DFT results

1. tetragonal Li<sub>4</sub>PH [I4<sub>1</sub>/a, tetragonal], (001) surface plane, 9.0 Å film: WC E<sub>vac</sub> − E<sub>CBM</sub> 1.9 eV
2. BiTlTe<sub>2</sub>, film, in (11-20) orientation,, about 11 Å thick, with Lu for the outermost Bi: PBE E<sub>vac</sub> − E<sub>CBM</sub> 3.9 eV
3. orthorhombic WHfO<sub>4</sub> [Pmn2<sub>1</sub>, orthorhombic], (100) surface plane, 9.1 Å film: r2SCAN E<sub>vac</sub> − E<sub>CBM</sub> 2.7 eV
4. CdI2-type SnSe<sub>2</sub>, 2D sheet, 4 layers: r2SCAN E<sub>vac</sub> − E<sub>CBM</sub> 5.3 eV [measured: SnSe2 (P-3m1): electron affinity 5.18 eV (n-type)]
5. rhombohedral SnPbSeTe [R3m, rhombohedral], (11-20) surface plane, 6.7 Å film: PBE0@PBE E<sub>vac</sub> − E<sub>CBM</sub> 3.6 eV
6. BeSiP2 [R3m], (11-20) surface, 9.0 Å film: PBEsol E<sub>vac</sub> − E<sub>CBM</sub> 5.3 eV
7. orthorhombic MgSiN2 [Pna21], (100) surface, 8.0 Å film: HSE06@PBE E<sub>vac</sub> − E<sub>CBM</sub> 2.3 eV
8. monoclinic ordered Sn<sub>0.5</sub>Ge<sub>0.25</sub>Si<sub>0.25</sub> [C2/m, monoclinic], (110) surface plane, 18.3 Å film, hydrogen-capped: revPBE E<sub>vac</sub> − E<sub>CBM</sub> 4.0 eV
9. ferroelectric orthorhombic HfO<sub>2</sub>, (010) surface plane, 5.1 Å film: PBE E<sub>vac</sub> − E<sub>CBM</sub> 3.7 eV [measured: HfO2 (phase not stated): electron affinity 2.7 eV]
10. monoclinic ZrO2 [P21/c], (001) surface, 10.6 Å film: PBE E<sub>vac</sub> − E<sub>CBM</sub> 3.2 eV [measured: ZrO2 (phase not stated): electron affinity 2.4 eV]
11. α-quartz SiO2 [P3221], (0001) surface, 5.5 Å film: HSE06@PBE E<sub>vac</sub> − E<sub>CBM</sub> 4.2 eV [measured: SiO2 (amorphous): electron affinity 0.9 eV (298 K)]
12. CaZnO2 [R-3m], (11-20) surface, 8.0 Å film: PBEsol E<sub>vac</sub> − E<sub>CBM</sub> 2.7 eV
13. wurtzite CdTe, (11-20) surface plane, 11.5 Å film: PBE+D3(BJ) E<sub>vac</sub> − E<sub>CBM</sub> 3.8 eV [measured: CdTe (F-43m): electron affinity 4.28 eV]
14. trigonal Cd<sub>2</sub>CaP<sub>2</sub> [P-3m1, trigonal], (11-20) surface plane, 8.5 Å film: LAK E<sub>vac</sub> − E<sub>CBM</sub> 3.4 eV
15. tetragonal ordered AlP<sub>0.5</sub>As<sub>0.5</sub> [P-4m2, tetragonal], (100) surface plane, 6.0 Å film: HSE06 E<sub>vac</sub> − E<sub>CBM</sub> 5.0 eV
16. Pb2SSe [R3m], (11-20) surface, 8.4 Å film: PBEsol E<sub>vac</sub> − E<sub>CBM</sub> 3.5 eV